First-principles data

Compound & Space group & Case & lab value & Theory & Result \\
\hline
Ta$_{3}$Sb & Pm$\bar{3}$m, #221 & - & Ta3Sb (Pm-3n): volume 18.24 Å³/atom (diffraction) & r²SCAN & mean atomic volume 18 Å³/atom \\
ScAgSSe & Cm, #8 & -3% equibiaxial strain in (010) & - & r²SCAN & min. optical phonon freq. at Γ (imag. as negative) 54.17 1/cm \\
Sc$_{2}$RuNi & P4/mmm, #123 & 10 GPa & - & r²SCAN+rVV10 & mean atomic volume 15 Å³/atom \\
K$_{2}$PdTe$_{2}$ & Immm, #71 & - & - & r²SCAN & mean atomic volume 33 Å³/atom \\
WTiC$_{2}$ & P31m, #157 & - & - & rev-vdW-DF2 & density of states within about 0.4 eV of the Fermi energy 0.471 states/eV per atom \\
Ga$_{3}$AlAsSb$_{3}$ & P3m1, #156 & - & - & HSE06 & density of states within about 0.2 eV of the Fermi energy 0.018 states/eV per atom; G$_{H}$ 35.32 GPa; Young's modulus E in the Hill approximation 87.82 GPa; c$_{11}$ 107.1 GPa; c$_{12}$ 35.59 GPa; c$_{13}$ 24.89 GPa \\
Mg$_{2}$Cd$_{2}$STe$_{3}$ & Pmm2, #25 & - & - & r²SCAN & mean atomic volume 32 Å³/atom \\
Mg$_{2}$Nb$_{2}$Se$_{7}$ & C2/m, #12 & - & - & LDA & mean atomic volume 27 Å³/atom \\